Formula	Space group	System	experiment	Theory	Remark	Result
Ge2Sb2Te5	Cm	(010) surface, 12.2 Å film	-	GGA-PBEsol	-	VBM depth below vacuum 4.51 eV
α-tin monoxide	-	2D slab, 1-layer	-	LDA	-	E_form -1.38 eV atom⁻¹
Pt3Ge2	Cmcm	-	-	GGA-PBE	-	DOS within ~0.2 eV of EF 0.422 states/eV per atom
A15 Nb3Sb	-	-	volume 18.24 Å³/atom (diffraction)	GGA-PBE	-	mean atomic volume 18.5 Å^3/atom
PbSnSSe	R3m	Sn(Pb)[0] center, 28-atom supercell, referenced to the pure elements	-	rSCAN	doubtful: it includes the strain energy of another functional's geometry	formation energy 0.46 eV
(101) AuAg surface	P4/mmm	9.4 Å thick film	-	GGA-PBEsol	-	mean nearest-neighbour distance 2.854 Å; film thickness (nucleus to nucleus) 7.071 Å; minimum interatomic distance 2.854 Å
SnSrS3	Pnma	V(S)[0] center (next to 2 Sn), 40-atom supercell, referenced to the pure elements	-	GGA-PBE	doubtful: it includes the strain energy of another functional's geometry	formation energy 1.42 eV
BiSbTe3	Cm	2D slab, layer count 2	-	r²SCAN+D4	-	electron effective mass m* 0.10 m₀
(001) FeNi surface	Cccm	6.2 Å thick film	-	RPBE	-	DOS within ~0.2 eV of EF 1.009 states/eV per atom; spin polarization ratio near the Fermi energy -65.46 %; largest atomic spin magnetic moment 3.072 Bohr magnetons
PbMgO2	P4mm	V(O)[0] center, 32-atom supercell, referenced to the pure elements	-	SevenNet-0+D3(BJ) (machine-learned potential)	-	formation energy 2.99 eV
Co6MoTi	P-6m2	V(Co)[0] center (site 1 of 2), 24 atoms per supercell	-	r²SCAN	-	DOS within ~0.4 eV of EF 1.006 states/eV per atom
vacancy-ordered double perovskite Cs2SnCl6	Fm-3m	(111) surface, 6.0 Å film	bulk Cs2SnCl6 (vacancy-ordered double perovskite, Fm-3m): band gap 3.9 eV	HSE06@PBE	-	computed minimum direct band gap 4.361 eV
PZT 50/50	Pmm2	P(O) center (next to 2 Zr), x_P = 8.33%	-	PBEsol0	-	computed largest eigenvalue gap in the neighborhood of the Fermi level 1.132 eV; computed energy gap between occupied and unoccupied states 0.000 eV; largest atomic spin magnetic moment 0.309 Bohr magnetons
(11-20) sodium yttrium oxide surface	R-3m	5.1 Å thick film	-	HSE06@PBE	-	VBM depth below vacuum 5.07 eV
MgSiO3	C2/m	-	-	PBE+D4	-	electron effective mass m* 0.42 m₀
ZrHf2S3Se3	Cm	2D slab, layer count 2	-	PBE+D3(BJ)	-	electron affinity χ 5.14 eV
BNbO4	I4_1/amd	V(O)[0] center, 36-atom supercell, referenced to the pure elements	-	LDA	doubtful: it includes the strain energy of another functional's geometry	formation energy 5.91 eV
SiGeO4	F-43m	-	-	rigid-ion Morse (force field)	-	alloy formation enthalpy from the Fd-3m parent compounds SiO2 and GeO2 6.341 meV per atom
BaCaTi2O6	P4/mmm	-	-	MACE-MPA-0 (machine-learned potential)	-	mean atomic volume 12.4 Å^3/atom
InGaAlAs3	P3m1	(11-20) surface, 4.2 Å film	-	r²SCAN	-	mean nearest-neighbour distance 2.430 Å; film thickness (nucleus to nucleus) 2.831 Å; minimum interatomic distance 2.390 Å
InGaO3	R3c	-	-	GGA-PBE	-	calculated density 6.705 g cm⁻³; mean nearest-neighbour distance 2.001 Å; lattice constant a 5.330 Å; lattice parameter c 14.04 Å; average distance from Ga to its 6 nearest neighbors 2.057 Å
CdI2-type MgI2	P-3m1	-	formation enthalpy -86 kcal/mol (298 K)	PET-OMAD-S (machine-learned potential)	doubtful: it includes the strain energy of another functional's geometry	E_form -1.23 eV atom⁻¹
ZnHg3Cd2Se6	Cm	-	-	PBEsol+D3	doubtful: it includes the strain energy of another functional's geometry	E_form -0.35 eV atom⁻¹
SnGeBi4Te8	C2/m	-	-	LDA	-	hole effective mass (harmonic mean over directions) 0.085 m₀
(11-20) In5Sb4Bi surface	R3m	9.3 Å thick film	-	GGA-PBEsol	-	electron affinity χ 3.84 eV
Mo2SSeTe2	P3m1	Sb(Te) center (site 1 of 2), on 1 of 8 sublattice sites	-	PET-OMAD-S (machine-learned potential)	doubtful: it includes the strain energy of another functional's geometry	energy of substitution 0.50 eV
InAlN2	I-42d	neutral In vacancy, 32-atom cell	-	r²SCAN+D4	-	net spin magnetic moment per cell 1 Bohr magnetons; largest atomic spin magnetic moment 0.182 Bohr magnetons
Ni4PtFe5	Pmmm	-	-	GGA-PBE	-	lattice constant a 2.581 Å; b lattice parameter 3.603 Å; lattice parameter c 12.82 Å; calculated density 9.878 g cm⁻³; mean nearest-neighbour distance 2.494 Å; minimum interatomic distance 2.472 Å
(0001) alpha-quartz silica surface	P3_121	7.3 Å thick film	SiO2 (amorphous): ionisation energy 9.4 eV	GGA-PBE	-	VBM depth below vacuum 8.48 eV
(110) B19 AuTi surface	Pmma	3.6 Å thick film	-	RPBE	-	DOS within ~0.2 eV of EF 1.000 states/eV per atom; spin polarization ratio near the Fermi energy 40.50 %; largest atomic spin magnetic moment 1.018 Bohr magnetons
Ru5Co4Rh3	C2	-	-	LAK	-	DOS within ~0.4 eV of EF 0.941 states/eV per atom; spin polarization ratio near the Fermi energy -5.02 %; largest atomic spin magnetic moment 2.021 Bohr magnetons
molybdenum sulfide selenide	C2/m	-	-	PBE+D3(BJ)	-	mean atomic volume 18.5 Å^3/atom